Simulation summary

Crystal & Space group & System & Method & Calculated bandgap [eV] & measured \\
\hline
TaCl3Br & C2/m & - & rev-vdW-DF2 & 1.06 & - \\
MgCdSSe (11$\bar{2}$0) surface & P3m1 & 6.3 Å film & HSE06 hybrid DFT & 3.35 & - \\
zirconium(IV) sulfide & R$\bar{3}$m & freestanding sheet, 5 layers & HSE06+D3 & 1.85 & bulk ZrS2 (1T octahedral layered, P-3m1): band gap = 1.68 eV \\
TiTa2Si2 & P4/mbm & - & DFT (PBEsol) & 0.00 & - \\